DFT results

1. K2CuIrH6 (P-3m1): r2SCAN unit-cell edge length a 5.681 Å, cell parameter along the c axis 4.947 Å
2. MnPdO4 (P-1), tungsten replacing manganese (WMn), 1/6 substitution: r2SCAN unit-cell edge length a 4.578 Å, cell length b 5.340 Å, cell parameter along the c axis 5.350 Å, mean distance between the dopant and its 6 nearest neighbours 1.914 Å, ΔV_atom/V_atom 3.265 %
3. LiLuC2O6 (R-3), barium replacing lutetium (BaLu), 1/4 substitution: r2SCAN unit-cell edge length a 4.826 Å, cell parameter along the c axis 16.35 Å, mean distance between the dopant and its 6 nearest neighbours 2.674 Å, ΔV_atom/V_atom 5.887 %
4. Cu3AsS4 (P-43m), gallium replacing copper (GaCu), 1/12 substitution: r2SCAN unit-cell edge length a 5.305 Å, mean distance between the dopant and its 4 nearest neighbours 2.283 Å, ΔV_atom/V_atom 2.642 %
5. YScPd (P-62m): r2SCAN unit-cell edge length a 7.079 Å, cell parameter along the c axis 4.780 Å, D_calc 5.770 g cm⁻³, average nearest-neighbor distance 2.756 Å, minimum nearest-neighbour distance 2.655 Å
6. hexagonal cadmium telluride: r2SCAN unit-cell edge length a 4.632 Å, cell parameter along the c axis 7.597 Å, D_calc 5.648 g cm⁻³, average nearest-neighbor distance 2.839 Å, mean nearest-neighbour (NN) distance of cadmium for a coordination number of 4 2.841 Å [expt.: a = 4.57, c = 7.47 Å, density = 5.9 g/cm³ (wurtzite, 300 K)]
7. ordered In0.8Ga0.2N (R3m), oxygen replacing nitrogen (ON) (site 5 of 5), 1/15 substitution: r2SCAN unit-cell edge length a 3.468 Å, cell parameter along the c axis 42.74 Å, mean distance between the dopant and its 4 nearest neighbours 2.153 Å, ΔV_atom/V_atom 0.529 %
8. K4Cu2SbBi (Amm2): r2SCAN unit-cell edge length a 6.295 Å, cell length b 10.62 Å, cell parameter along the c axis 7.972 Å